| formula | symmetry | case | theory | remark | result | observed |
|---|---|---|---|---|---|---|
| Bi8PdRh3 | C2/m | - | PET-MAD-S 1.6 (machine-learned potential) | - | θD from elastic constants 96.49 K | - |
| Ag2ZnPbS2Te2 | Fmm2 | - | DFT-PBEsol | - | atomic volume 26.6 A^3/atom | - |
| MgAg2SnS4 | P-42m | -2% biaxial strain in the (001) plane | DFT-PBEsol | - | calculated band gap 0.45 eV | - |
| SrTlO6I | P312 | - | DFT-r2SCAN | - | E_form -1.23 eV per atom | - |
| BaPtAu4 | Cmmm | - | SCAN+rVV10 | - | atomic volume 20.7 A^3/atom | - |
| Ge2AsP | I41md | - | SevenNet-0 (machine-learned potential) | - | atomic volume 20.3 A^3/atom | - |
| B3Al2As4Sb | R3m | - | PET-OMat-S (machine-learned potential) | - | wavenumber of the lowest-lying optical phonon at the Brillouin zone centre (negative if imaginary) 54.36 1/cm | - |
| CaAg2InS4 | I-42m | - | PET-MAD-S 1.6 (machine-learned potential) | - | E_form -0.87 eV per atom | - |
| Na2PbCdCl6 | R3 | - | DFT-PBEsol | - | electron effective mass 0.81 m_e | - |
| YAgIn5 | P4/mmm | - | PET-OMAD-S (machine-learned potential) | without LO-TO splitting | highest Γ-point phonon frequency 166 1/cm | - |
| Al3PSb2 | I-4m2 | -4.5% biaxial strain in the (001) plane | PET-OMAD-S (machine-learned potential) | - | atomic volume 24.7 A^3/atom | - |
| SrSnS2 | Cm | on the lattice of SrSnSe2 | DFT-HSE06 | - | calculated band gap 1.41 eV | - |
| CaAl2Cu4 | I4/mmm | - | PET-OMAD-S (machine-learned potential) | without LO-TO splitting | highest Γ-point phonon frequency 455 1/cm | - |
| strontium peroxide | Cmcm | - | DFT-HSE06 | - | atomic volume 17.4 A^3/atom | SrO2 (I4/mmm): volume 13.76 Å³/atom (diffraction) |
| KGeO6I | P312 | - | MACE-MPA-0 (machine-learned potential) | - | E_form -1.27 eV per atom | - |
| Co2Al3 | I4/mmm | - | DFT-HSE06 | without LO-TO splitting | highest Γ-point phonon frequency 409 1/cm | - |
| RbCdSbBr3Cl3 | P1 | -1.6% uniaxial strain along [100] | DFT-PBEsol | - | calculated minimum direct energy gap 3.138 eV | - |
| NbNi | P4/nmm | - | PET-OMat-S (machine-learned potential) | - | atomic volume 14.7 A^3/atom | - |
| CsRbY2Se4 | P-6m2 | - | DFT-PBEsol | - | stiffness matrix element C13 22.75 GPa; stiffness matrix element C33 72.75 GPa; stiffness matrix element C44 23.75 GPa; Poisson's ratio from the Hill-averaged bulk and shear moduli 0.250; longitudinal sound velocity vl (polycrystalline) 3.785 km s⁻¹; transverse sound velocity vt of the polycrystalline aggregate 2.185 km s⁻¹ | - |
| PrNiB2 | Amm2 | on the lattice of PrNiC2 | DFT-HSE06 | - | net spin moment 0.67 μB per atom | - |
| Na2MgHgF6 | R3 | -0.5% uniaxial strain along [1-100] | HSEsol | - | calculated band gap 4.92 eV | - |
| TiPtSi | P-62m | - | PET-OMat-S (machine-learned potential) | - | bulk modulus 183 GPa | - |
| Ba2ZrGeO6 | Fm-3m | on the lattice of Ba2ZrSnO6 | G0W0+BSE | - | index of refraction at 589 nm (excitons included) 2.212 | - |
| CsH2SI | Pmma | on the lattice of RbH2SI | DFT-HSE06 | - | calculated band gap 5.01 eV | - |
| InAlS2 | I4/mcm | - | SG4 | - | E_form -0.77 eV per atom | - |
| TaWNb4 | Cmmm | - | DFT-HSE06 | - | atomic volume 17.5 A^3/atom | - |
| Ni5SiAs | P4/mmm | - | HSEsol | - | wavenumber of the lowest-lying optical phonon at the Brillouin zone centre (negative if imaginary) 148.9 1/cm | - |
| RhCuTe4 | P2/m | +0.8% uniaxial strain along [100] | SevenNet-l3i5 (machine-learned potential) | without LO-TO splitting | highest Γ-point phonon frequency 187 1/cm | - |
| Ca2VO4 | I4/mmm | - | DFT-PBEsol | - | E_form -2.88 eV per atom | - |
| Cr2Mn3Al | P4/mmm | - | DFT-r2SCAN | - | lattice constant a 2.809 angstrom; cell length c 8.530 angstrom; crystallographic density Dx 7.297 g/cm3; mean distance to the closest neighbouring atom 2.397 angstrom; minimum first-shell distance around Al 2.533 angstrom; maximum distance from Al to its first-shell neighbors 2.825 angstrom | - |
| Pd4Si | Cmmm | - | DFT-PBEsol | - | wavenumber of the lowest-lying optical phonon at the Brillouin zone centre (negative if imaginary) 100.4 1/cm | - |
| MgYIr4 | F-43m | - | r²SCAN+SOC | - | density of states N(E) averaged over approximately EF ± 0.2 eV 0.892 states/eV per atom | - |